Crystal  Space group  Theory  Lattice constant a [Å]  Lattice constant b [Å]  Lattice constant c [Å]  Cell angle β [degrees]  expt.
K2WO4  C2/m  optB88-vdW  12.349  6.072  7.527  115.59  a = 12.39, b = 6.105, c = 7.56 Å (crystal structure determination, on the paper's own axes)